Calculations on MoPtS2Te2 (P3m1) with LAK (remark: doubtful: it includes the strain energy of another functional's geometry) yield a formation energy from the elements of -0.2 eV atom⁻¹.
With PBE, we obtain for TiMoIr3Co3 (Pm) a formation energy from the elements of -0.4 eV atom⁻¹.
With LDA, we obtain for SnPN3 (Amm2) a formation energy from the elements of -0.4 eV atom⁻¹.
Calculations on Pb3SnTi2O9 (lead tin titanium oxide) (Cmmm) with MACE-MPA-0 (machine-learned potential) yield a formation energy from the elements of -2.1 eV atom⁻¹.
With r²SCAN, we obtain for Zn2SiGeP4 (Pc) a formation energy from the elements of -0.3 eV atom⁻¹.
With AM05, we obtain for AuCu3-type Pt3Y a formation energy from the elements of -1.0 eV atom⁻¹. Experiment gives it a formation enthalpy of -348 kJ/mol (give or take 0.021, by direct synthesis calorimetry).
With r²SCAN, we obtain for Zr2TaNbN4 (zirconium tantalum niobium nitride) (P-6m2) (remark: doubtful: it includes the strain energy of another functional's geometry) a formation energy from the elements of -1.6 eV atom⁻¹.
With LDA, we obtain for ScBN2 (Pmma) (remark: doubtful: it includes the strain energy of another functional's geometry) a formation energy from the elements of -1.4 eV atom⁻¹.
Calculations on CoGa4 (Im-3m) with MACE-MPA-0 (machine-learned potential) yield a formation energy from the elements of -0.2 eV atom⁻¹.
Calculations on YSc4N5 (Immm) with LDA (remark: doubtful: it includes the strain energy of another functional's geometry) yield a formation energy from the elements of -2.3 eV atom⁻¹.
Calculations on Fe2SiO5 (Cmc21) with PBE+U yield a formation energy from the elements of -2.1 eV atom⁻¹.
Calculations on SiSn (R3m) with PBEsol (remark: doubtful: it includes the strain energy of another functional's geometry) yield a formation energy from the elements of 0.2 eV atom⁻¹.